{"formula": "CuCrF5", "sg": "C2/c", "xc": "r2SCAN", "ρ [g/cm³]": 4.15, "energy above the convex hull of competing phases [meV per atom]": 23, "cohesive energy (E_coh) [eV/atom]": 4.22}
{"formula": "zinc-blende chromium(II) sulfide", "xc": "r2SCAN", "enthalpy of formation [eV/atom]": -0.70, "experiment": "CrS (monoclinic, C2/c): formation enthalpy = -155.65 kJ/mol (298 K)"}
{"formula": "MoBrCl2", "sg": "Cmcm", "xc": "r2SCAN linear response, mean field", "mean-field T_N from linear-response exchange constants [K]": 599}
{"formula": "TlHg2SbTe4", "sg": "R-3m", "xc": "r2SCAN+rVV10", "modulus of rigidity [GPa]": 12, "elastic modulus (E) [GPa]": 34}
{"formula": "Li3SbSe3", "sg": "P63", "xc": "PBE", "enthalpy of formation [eV/atom]": -0.87}
{"formula": "TaAl2", "sg": "P6/mmm", "xc": "r2SCAN", "magnetization M [μ_B/atom]": 0.00}
{"formula": "LiSrAs", "sg": "Pnma", "xc": "r2SCAN with spin-orbit coupling", "Δ_SO (r2SCAN+SOC) [eV]": 0.269, "valence-band-edge spin splitting calculated with r²SCAN [meV]": 0.000, "α_R (VBM, r2SCAN) [eV Å]": 0.00, "conduction-band-edge spin splitting calculated with r²SCAN [meV]": 0.000, "Rashba parameter at the conduction band minimum (r2SCAN) [eV Å]": 0.00}
{"formula": "Cs6CoSe2Br5", "sg": "I-4m2", "xc": "r2SCAN", "magnetization M [μ_B/atom]": 0.00}
{"formula": "Na5(O2)3", "sg": "I-4m2", "xc": "r2SCAN", "V/N [Å³/atom]": 12.7}
{"formula": "LiBa2IO6", "sg": "Fm-3m", "xc": "r2SCAN", "ΔE for O2 release [eV per molecule]": 2.84, "first-step weight loss due to O2 release [%]": 12.7}
{"formula": "YMnBe", "sg": "P63/mmc", "xc": "r2SCAN", "ρ [g/cm³]": 4.40, "energy above the convex hull of competing phases [meV per atom]": 184, "cohesive energy (E_coh) [eV/atom]": 3.67, "total DOS at the Fermi energy [per eV per atom]": 0.64}
{"formula": "PbGeF8", "sg": "C2/m", "xc": "r2SCANh", "V/N [Å³/atom]": 13.7}
{"formula": "KRuO3", "sg": "Pm-3m", "xc": "r2SCAN", "largest atom-resolved magnetic moment [μ_B]": 1.22, "μ_0M [T]": 0.00, "energy advantage of parallel spin alignment over the best alternative arrangement [meV per magnetic atom]": -209}
{"formula": "ZrBe4C3", "sg": "R-3m", "xc": "PBE", "ρ [g/cm³]": 4.01, "energy above the convex hull of competing phases [meV per atom]": 54, "cohesive energy (E_coh) [eV/atom]": 5.92, "total DOS at the Fermi energy [per eV per atom]": 0.08}
{"formula": "NbNiAs2", "sg": "Pnma", "xc": "PBE", "enthalpy of formation [eV/atom]": -0.50}
{"formula": "(CO2)(C3N3Cl3)", "sg": "Imm2", "xc": "r2SCAN+D4", "V/N [Å³/atom]": 17.7}
{"formula": "Sr2ZnO2I2", "sg": "Cmce", "xc": "r2SCAN+rVV10", "bulk modulus B [GPa]": 31}
{"formula": "CrAsO4 (chromium arsenate)", "sg": "P-42_1m", "xc": "PBE+U", "magnetization M [μ_B/atom]": 0.00}
{"formula": "TiMoAs4", "sg": "Cm", "xc": "PBE", "enthalpy of formation [eV/atom]": -0.46}
{"formula": "Ag7GeO4", "sg": "F-43m", "xc": "r2SCAN", "enthalpy of formation [eV/atom]": -0.34}
{"formula": "Cs6AlSb3", "sg": "P6_3/m", "xc": "PBE", "V/N [Å³/atom]": 55.7, "experiment": "Cs6AlSb3 (P21/m): volume = 44.02 Å³/atom (diffraction)"}
{"formula": "W3TeSe2S3", "sg": "Cm", "xc": "r2SCAN+rVV10", "V/N [Å³/atom]": 20.6}
{"formula": "PbTcO3", "sg": "Imma", "xc": "PBEsol", "magnetization M [μ_B/atom]": 0.00}
{"formula": "BaSrNbMoO6", "sg": "I-4", "xc": "r2SCAN+rVV10", "V/N [Å³/atom]": 13.3}